How well do first-principles methods describe MoS2 (P63/mmc)?

Highest zone-center phonon (calculated without LO-TO splitting). Calculations give 475 cm⁻¹ with LDA. In the lab it is 470 cm⁻¹ (300 K, infrared reflectivity).

Bulk modulus. Calculations give 61 GPa with LDA and 42 GPa with r2SCAN. Measurements give 53.4 GPa.

Static dielectric constant. Calculations give 12.9 with LDA. Measurements give 15.4 (2H, in the basal plane, infrared reflectivity) and 6.28 (2H, single crystal, along c, 298 K, derived from single-oscillator fit, infrared reflectance).

Thermal expansion at 300 K. Calculations give 7.7 10⁻⁶/K with r²SCAN+rVV10. Experiment gives 5.84 10⁻⁶/K (hexagonal, polycrystal, 300 to 810 K, pellet, 95% dense).

Electronic dielectric constant. Calculations give 10 with HSE06, 10.8 with r²SCAN+rVV10 shifted to the HSE06 gap, 12.34 with r2SCAN and 12.74 with LDA. Measurements give 6.2 (single crystal, along c, oscillator fit to polarized infrared reflectance), 6.25 (2H, along c, infrared reflectivity) and 15.2 (single crystal, in the basal plane, oscillator fit to polarized infrared reflectance).

Density. Calculations give 4.66 g/cm³ with r2SCAN, 4.48 g/cm³ with r²SCAN+D4, 4.5 g/cm³ with r²SCAN+rVV10, 5.33 g/cm³ with HSE06+D3 and 5.21 g/cm³ with LDA. Experiment gives 5.06 g/cm³ (molybdenite).

Young's modulus. Calculations give 108 GPa with LDA and 71 GPa with r2SCAN. Measurements give 330 GPa (suspended thin sheets, average) and 200 GPa (bulk, approximate).